First-principles data

DFT-PBEsol predicts that rhombohedral CoGeLa2 (space group No. 160) has a volume of 27.7 Å^3/atom. DFT (LDA) gives tetragonal Ge2NbO8Y (space group No. 119) a volume of 11.8 Å^3/atom. r²SCAN0+SOC gives rhombohedral H6INa (space group No. 166) a volume of 18.6 Å^3/atom. EAM (force field) gives Ta2WMo (space group F-43m) a volume of 16.7 Å^3/atom. DFT-PBEsol gives orthorhombic ordered In0.25Al0.75P (space group No. 38) (at 6 GPa) a volume of 20.2 Å^3/atom. DFT-r2SCAN predicts that tetragonal ordered CdS0.25Se0.5Te0.25 (space group No. 115) (at 6 GPa) has a volume of 26.7 Å^3/atom. DFT-HSE06 predicts that monoclinic Pd5Sn (space group No. 12) has a volume of 15.6 Å^3/atom. HISS predicts that Y3PdAg2 (space group P4/mmm) has a volume of 23.4 Å^3/atom. DFT (LDA) predicts that cubic FH4P (space group No. 215) has a volume of 8.0 Å^3/atom. SevenNet-l3i5 (machine-learned potential) predicts that orthorhombic Hf3Ru (space group No. 71) has a volume of 19.7 Å^3/atom. PET-MAD-S 1.6 (machine-learned potential) gives VAgGa (space group P4/nmm) a volume of 15.2 Å^3/atom. Tersoff (force field) predicts that B3 zinc oxide (+1.5% uniaxial strain along [001]) has a volume of 11.8 Å^3/atom. Measurements on unstrained ZnO (P63mc) find a volume of 11.90 Å³/atom (293 K, diffraction). DFT (LDA) predicts that orthorhombic ordered PbSnSe0.5STe0.5 (space group No. 47) has a volume of 26.4 Å^3/atom. DFT-HSE06 gives cubic CuMg2Ni (space group No. 225) a volume of 14.7 Å^3/atom. optPBE-vdW gives V6RuCo (space group Pm-3) a volume of 13.1 Å^3/atom. HISS gives orthorhombic CoCuTiW (space group No. 47) (-1% uniaxial strain along [001]) a volume of 13.0 Å^3/atom. DFT-PBEsol gives Pd7PtIn4 (space group P-1) a volume of 16.2 Å^3/atom. rMS-RPBEl predicts that YCo4Ga (space group F-43m) (-1% uniaxial strain along [001]) has a volume of 13.7 Å^3/atom. DFT (LDA) predicts that tetragonal CGe2Pt3Ti3 (space group No. 119) has a volume of 15.9 Å^3/atom. PET-OMat-S (machine-learned potential) gives ZrNbAl4 (space group F-43m) (+0.5% biaxial strain in the (001) plane) a volume of 17.0 Å^3/atom. DFT-r2SCAN gives triclinic AgCdCuS3SeSn (space group No. 1) a volume of 23.6 Å^3/atom. DFT-r2SCAN predicts that orthorhombic BaP2Zn2 (space group No. 69) has a volume of 20.5 Å^3/atom. When BaP2Zn2 (I4/mmm) is measured, the volume is 21.37 Å³/atom (diffraction). optB88-vdW gives orthorhombic MoPtW2 (space group No. 47) a volume of 16.0 Å^3/atom. DFT-PBEsol predicts that tetragonal ordered Mg0.2Zn0.8S0.2Se0.8 (space group No. 119) (+1% uniaxial strain along [001]) has a volume of 22.4 Å^3/atom.